Simulation summary

At the GGA-PBEsol level, SrPdZnGa₂ (No. 119) shows a formation energy from the elements of -0.52 eV atom⁻¹.
According to optB88-vdW, Pd₂Pt₃Te (No. 12) (remark: doubtful: it includes the strain energy of another functional's geometry) has a formation energy from the elements of -0.04 eV atom⁻¹.
According to r²SCAN+rVV10, Rb2MnHgCl6 (Fm-3m) (remark: not the ground state) has a formation energy from the elements of -1.71 eV atom⁻¹.
According to r²SCAN, Ti₂WCo₃Al₂Ge (No. 6) has a formation energy from the elements of -0.24 eV atom⁻¹.
At the LDA level, Li₂HgSnS₃Te (No. 8) (remark: doubtful: it includes the strain energy of another functional's geometry) shows a formation energy from the elements of -0.73 eV atom⁻¹.
According to mBEEF, Ba₄SbBr₅ (No. 12) (remark: doubtful: it includes the strain energy of another functional's geometry) has a formation energy from the elements of -2.26 eV atom⁻¹.
At the PET-MAD-S 1.6 (machine-learned potential) level, Hf3Ti2S5Se5 (Cm) (remark: doubtful: it includes the strain energy of another functional's geometry) shows a formation energy from the elements of -1.56 eV atom⁻¹.
At the GGA-PBEsol level, ordered Ga₀.₄Al₀.₆ (No. 166) shows a formation energy from the elements of 0.01 eV atom⁻¹.
According to BEEF-vdW, AgCu₃Ni₂Sn₂ (No. 166) (remark: doubtful: it includes the strain energy of another functional's geometry) has a formation energy from the elements of 0.00 eV atom⁻¹.
At the SevenNet-l3i5 (machine-learned potential) level, Cs₃K₂NaAs₂ (No. 12) shows a formation energy from the elements of -0.23 eV atom⁻¹.
According to rev-vdW-DF2, TlCdSbBr₆ (No. 149) (remark: doubtful: it includes the strain energy of another functional's geometry) has a formation energy from the elements of -0.95 eV atom⁻¹.
At the MACE-MPA-0 (machine-learned potential) level, L12 Pt₃Al shows a formation energy from the elements of -0.70 eV atom⁻¹. Experiment gives Pt3Al (P4/mbm) a formation enthalpy of -280 kJ/mol (quoted from the de Boer 1988 and Pretorius 1991 compilations).
At the r²SCAN+rVV10 level, ScPtNiSn (No. 216) shows a formation energy from the elements of -0.76 eV atom⁻¹.
At the SevenNet-l3i5+D3(BJ) (machine-learned potential) level, SrCa₂Mg₃O₆ (No. 12) shows a formation energy from the elements of -2.79 eV atom⁻¹.
According to HSE, Ag₅Cu₃ (No. 107) (remark: doubtful: it includes the strain energy of another functional's geometry) has a formation energy from the elements of 0.06 eV atom⁻¹.
According to vdW-DF3-opt2, MgSc4Ag5 (P4/mmm) (remark: doubtful: it includes the strain energy of another functional's geometry) has a formation energy from the elements of -0.31 eV atom⁻¹.